[MS2] Y2NO (space group R-3m): density of states within about 0.2 eV of the Fermi energy = 0.244 states/eV per atom, Fermi velocity averaged over the Fermi surface = 8.082 10⁵ m/s
[SG4] hexagonal titanium monoaluminide (TiAl) (space group P-6m2): density of states within about 0.2 eV of the Fermi energy = 1.271 states/eV per atom, Fermi velocity averaged over the Fermi surface = 2.928 10⁵ m/s
[DFT (LDA)] hexagonal Al3PtNb2 (space group P6_3/mmc): atomic volume = 15.1 Å3/atom
[DFT-HSE06] rhombohedral Ga4BAs5 (space group R3m), [11-20] axis strained uniaxially by +1%: calculated minimum vertical band gap = 0.572 eV, strain energy per atom = 0.851 meV/atom, uniaxial stress (tension positive) = 1.291 GPa
[DFT-r2SCAN] trigonal SnSiC (space group P-3m1), same cell size and shape as GeSiC: density of states within about 0.2 eV of the Fermi energy = 0.106 states/eV per atom
[MACE-MPA-0 (machine-learned potential)] orthorhombic Y3LaC8 (space group Immm): formation enthalpy = -0.25 eV/atom
[revPBE0] rhombohedral CdB2SiO6 (space group R-3): min. optical phonon freq. at Γ (imag. as negative) = 140.7 cm-1
[DFT-HSE06] trigonal Ge6SSeTe4 (space group P3m1): calculated minimum vertical band gap = 0.961 eV
[HISS] HgPb3S2Se2 (space group Pmm2) (remark: doubtful): calculated VBM–CBM gap = 0.27 eV
[DFT-PBEsol] trigonal ScInRb2S4 (space group P-3m1): formation enthalpy = -1.35 eV/atom
[DFT-HSE06] tetragonal GaZn2La3 (space group P4/mmm), -1.5% biaxial strain parallel to (100): atomic volume = 26.7 Å3/atom
[DFT-r2SCAN] WC-type NbN (space group P-6m2): density of states within about 0.4 eV of the Fermi energy = 0.124 states/eV per atom
[DFT-r2SCAN] trigonal CuAgLi (space group P3m1): basal-plane ρλ = 7.340 10⁻¹⁶ Ω m², ρλ figure of merit for c-axis transport = 16.86 10⁻¹⁶ Ω m²
[DFT-r2SCAN] cubic Ga3Sc (space group Fm-3m): calculated VBM–CBM gap = 0.00 eV; vs experiment: Ga3Sc (Pm-3m): band gap = 0 eV (a metal, no gap)
[DFT-r2SCAN] Zn7SeS5Te (space group Cm): formation enthalpy = -0.89 eV/atom
[DFT-r2SCAN] K2NiF4-type MgRb2F4 (space group I4/mmm), [100] axis strained uniaxially by +3%: min. optical phonon freq. at Γ (imag. as negative) = 81.36 cm-1
[PET-OMat-S (machine-learned potential)] NiFe5 (space group P2/m): atomic volume = 11.6 Å3/atom
[optPBE-vdW] SrPb2SnTe4 (space group P2/m): atomic volume = 36.1 Å3/atom
[optB88-vdW] tetragonal AgIrCu2 (space group P4/mmm) (remark: doubtful): Fermi velocity averaged over the Fermi surface = 4.740 10⁵ m/s
[rSCAN] tetragonal Pb3GaHf2 (space group P-4m2), at 3 GPa: atomic volume = 23.0 Å3/atom
[DFT-PBEsol] Mg4HfSiO8 (space group F-43m): me* = 0.38 m_e
[BEEF-vdW] tetragonal SnHf2As3 (space group P-4m2), same cell size and shape as Hf2GeAs3: density of states within about 0.2 eV of the Fermi energy = 0.279 states/eV per atom
[DFT-PBEsol] monoclinic BiCdO2Cl (space group P2_1/m): atomic volume = 18.7 Å3/atom; vs experiment: volume = 18.65 Å³/atom (293 K, diffraction)
[SevenNet-l3i5 (machine-learned potential)] monoclinic ordered SrZn1.5Cd0.5O3 (space group C2): Hill-averaged shear modulus GH = 39.63 GPa, Hill Young's modulus EH = 105.8 GPa, Voigt-Reuss-Hill Poisson ratio ν_VRH = 0.335, aggregate compressional wave velocity VP = 5.197 km s⁻¹, aggregate shear-wave velocity VS = 2.591 km s⁻¹, Debye temperature derived from elastic moduli = 362.7 K